Simulation summary

| compound | space group | experiment | method | result |
|---|---|---|---|---|
| FeSb2 | Pnnm | bulk modulus = 84 GPa (orthorhombic marcasite-type, high-pressure compression experiment) | GGA-PBEsol | bulk modulus B0 120 GPa |
| trigonal Hf2SeS3 | P-3m1, #164 | - | r2SCAN+D3(BJ) | volumetric mass density 6.363 g/cm^3; average nearest-neighbour interatomic distance 2.562 Å; unit-cell parameter a 7.316 Å; c 5.991 Å; average distance from S to its 3 nearest neighbors 2.544 Å; average distance from Se to its 3 nearest neighbors 2.657 Å |